Computed values

With DFT (PBEsol), we obtain for TlCdPCl₆ (P312) a V/N of 28 Å3/atom.

With OFR2, we obtain for BaAu₃Si (I4mm) a V/N of 22 Å3/atom.

With hybrid DFT (HSE06), we obtain for In₅N₂P₂As (R3m) a V/N of 22 Å3/atom.

With MS0, we obtain for Nb3In (Pm-3n) (at 12 GPa) a V/N of 17 Å3/atom. As measured, Nb3In (Pm-3n) at ambient pressure has a volume of 18.64 Å³/atom (diffraction).

With MS-B86bl, we obtain for IrO2 (P42/mnm) (+3% uniaxial strain along [001]) a V/N of 11 Å3/atom. Experimentally, unstrained IrO2 (P42/mnm) has a volume of 10.68 Å³/atom (diffraction).

With hybrid DFT (HSE06), we obtain for TaCuGe₂ (P4/nmm) a V/N of 15 Å3/atom.

With DFT (PBEsol), we obtain for GaN (P63/mmc) a V/N of 10 Å3/atom. When GaN (P63mc) is measured, the volume is 11.52 Å³/atom (diffraction).

With r²SCAN+rVV10, we obtain for Sc₂SeTe (P6₃/mmc) a V/N of 23 Å3/atom.